First-principles data

Q: What does GGA-PBEsol give for a neutral Rb vacancy (V_Rb) in Ag1 Cl6 Mo1 Rb2 in Fm-3m (30-atom host supercell, chemical potentials taken from the elemental phases) (remark: doubtful)?
A: The defect formation enthalpy ΔHf is 3.3 eV.

Q: What does GGA-PBEsol give for the (11-20) face of Pt1 Se1 Te1 in P3m1 (slab thickness = 3.9 Å)?
A: The work function Φ is 4.4 eV.

Task: estimate the GGA-PBE result for tetragonal WO3 in P4/ncc.
Answer: formation energy -2.2 eV per atom
In the lab, WO3 (P21/c) shows a formation enthalpy of -842.9 kJ/mol.

Q: What does r²SCAN give for a neutral N vacancy (V_N) (site 5 of 5) in C3 N5 Zr8 in P1 (32-atom host supercell, chemical potentials taken from the elemental phases) (remark: doubtful: it includes the strain energy of another functional's geometry)?
A: The defect formation enthalpy ΔHf is 3.5 eV.

Task: estimate the RPBE result for the (11-20) face of As1 In4 N1 P2 in R3m (slab thickness = 10.1 Å).
Answer: computed Eg 0.6 eV

Task: estimate the PBE+D3(BJ) result for substitutional As on the Se site (As_Se) (site 2 of 5) in Se5 Ta2 Te3 W2 in P3m1 (on 1 of 15 sublattice sites).
Answer: a-axis lattice constant 3.406 Å, unit cell dimension c 26.24 Å, ⟨d⟩ from the doped site to its 3 NNs 2.588 Å and lattice volume change on a per-atom basis -0.246 %

Task: estimate the GGA-PBEsol result for substitutional Bi on the Te site (Bi_Te) in B3 MgTe (on 1 of 16 sublattice sites).
Answer: total spin moment ms of the cell 0.997 μB and maximum local spin moment 0.195 μB

Task: estimate the PBE+D3(BJ) result for a freestanding sheet of Cr2 Ge1 Si1 Te6 in R3 (2-layer-thick film).
Answer: cleavage energy 0.5 J m⁻²

Task: estimate the GGA-PBE result for the (010) face of O7 Sc2 Si1 Ti1 in Cm (slab thickness = 8.8 Å).
Answer: electron affinity (EA) 2.6 eV

Q: What does PET-OMat-S (machine-learned potential) give for substitutional I on the Te site (I_Te) (site 2 of 6) in a sheet of Bi1 Sb3 Te6 (on 1 of 12 sublattice sites)?
A: The substitution energy E_sub is -0.1 eV.

Task: estimate the WC result for the (111) surface of Na2O in Fm-3m (12.8 Å film) (remark: doubtful: it includes the strain energy of another functional's geometry).
Answer: γ_surf 0.4 J m⁻²

Task: estimate the MACE-MPA-0 (machine-learned potential) result for a freestanding sheet of Bi1 Br5 I1 Sb1 (remark: doubtful: the cell and its end members may not have kept one structure).
Answer: E_mix (reference: BiSbI6 and BiSbBr6 sheets of the same type) 2.099 meV per atom

Q: What does GGA-PBEsol give for the (11-20) face of ordered ZnS0.5Se0.5 in R3m (slab thickness = 7.8 Å)?
A: The electron affinity (EA) is 3.7 eV.

Task: estimate the GGA-PBE result for the (11-20) face of Br1 Cu2 P1 in R3m (slab thickness = 3.6 Å).
Answer: computed Eg 0.0 eV

Task: estimate the TPSS result for Al1 In5 O12 W1 in P1.
Answer: electron effective mass 0.28 m_e

Q: What does r2SCAN+rVV10 give for Ga2 Ge1 Sb2 Te7 in P3m1?
A: The a-axis lattice constant is 4.150 Å and the unit cell dimension c is 23.58 Å.

Task: estimate the GGA-PBEsol result for Bi2 O2 S1 in I4/mmm.
Answer: a-axis lattice constant 3.816 Å, unit cell dimension c 11.90 Å, density 9.239 g/cm^3, mean nearest-neighbor separation 2.477 Å and minimum interatomic distance 2.300 Å

Task: estimate the LAK result for the (11-20) face of ordered In0.5Al0.5N in R3m (slab thickness = 8.3 Å).
Answer: electron affinity (EA) 4.0 eV

Q: What does PBE0@PBE give for a freestanding sheet of Ga1 In3 Se2 Te2 in Cm (2-layer-thick film)?
A: The computed Eg is 1.9 eV.

Task: estimate the rev-vdW-DF2 result for Hf1 Si1 Te4 in Cmc2_1.
Answer: volume 29 A^3/atom

Task: estimate the SevenNet-0 (machine-learned potential) result for the (001) face of Ca1 Ge1 in Cmcm (slab thickness = 15.7 Å).
Answer: γ_surf 0.7 J m⁻²

Q: What does GGA-PBE give for As substituting for O (site 1 of 5) in In2PO5 in P-1 (1 in 20) (remark: doubtful: it includes the strain energy of another functional's geometry)?
A: The substitution energy E_sub is 5.8 eV.

Task: estimate the LDA result for the (010) face of Hf1 S3 Sn1 in Pnma (slab thickness = 3.7 Å).
Answer: valence band maximum below the vacuum level 6.4 eV

Task: estimate the GGA-PBE result for substitutional Pd on the Rh site (Pd_Rh) in Pt2 Rh1 in P-3m1 (biaxially strained by +1.5% in the (0001) plane ({111} in cubic notation), substituted fraction 1/9).
Answer: substitution energy E_sub 0.1 eV